Calculated properties

Q: What does DFT (PBEsol) give for trigonal Li$_{13}$Sn$_{5}$ (P$\bar{3}$m1) (at 3 GPa)?
A: The atomic volume is 16.1 Å³/atom.
In experiments on Li13Sn5 (P-3m1) at ambient pressure, the volume is 18.20 Å³/atom (diffraction).

Q: What does PET-OMAD-S (machine-learned potential) give for monoclinic IrPtGeSi (Pm)?
A: The atomic volume is 15.1 Å³/atom.

Q: What does DFT-LDA give for Al6P5As (P3m1) (+1% biaxial strain in the (0001) plane)?
A: The atomic volume is 20.7 Å³/atom.

Q: What does DFT (PBEsol) give for tetragonal TiRuIrAl (P4mm) (+2% uniaxial strain along [110])?
A: The atomic volume is 14.0 Å³/atom.

Task: estimate the PET-OMAD-S (machine-learned potential) result for tetragonal Na$_{2}$La$_{2}$Si$_{3}$O$_{10}$ (I4/mmm) (-1.6% biaxial strain in the (001) plane).
Answer: atomic volume 10.9 Å³/atom

Q: What does PET-OMAD-S (machine-learned potential) give for orthorhombic RuB$_{4}$ (Pnnm) (+1.2% uniaxial strain along [100])?
A: The atomic volume is 8.1 Å³/atom.

Q: What does SevenNet-l3i5 (machine-learned potential) give for AuPb4 (Fd-3m)?
A: The atomic volume is 33.3 Å³/atom.

Task: estimate the DFT (PBE) result for hexagonal GdCo$_{5}$ (P6/mmm) (-1.5% uniaxial strain along [0001]).
Answer: atomic volume 13.8 Å³/atom
In the lab, unstrained GdCo5 (P6/mmm) shows a volume of 14.12 Å³/atom (diffraction).

Q: What does MACE-MPA-0 (machine-learned potential) give for tetragonal SnSiO$_{4}$ (I4$_{1}$md) (+1.2% biaxial strain in the (001) plane)?
A: The atomic volume is 10.5 Å³/atom.

Task: estimate the DFT (PBEsol) result for monoclinic HfZrSi$_{2}$ (P2$_{1}$/c).
Answer: atomic volume 17.0 Å³/atom

Task: estimate the DFT (PBE) result for orthorhombic TiNb$_{3}$Ni$_{12}$ (Pmm2).
Answer: atomic volume 12.2 Å³/atom

Q: What does DFT (PBEsol) give for CsCl-type CaTl (Pm$\bar{3}$m)?
A: The atomic volume is 27.9 Å³/atom.
Experiment gives it a volume of 28.47 Å³/atom (diffraction).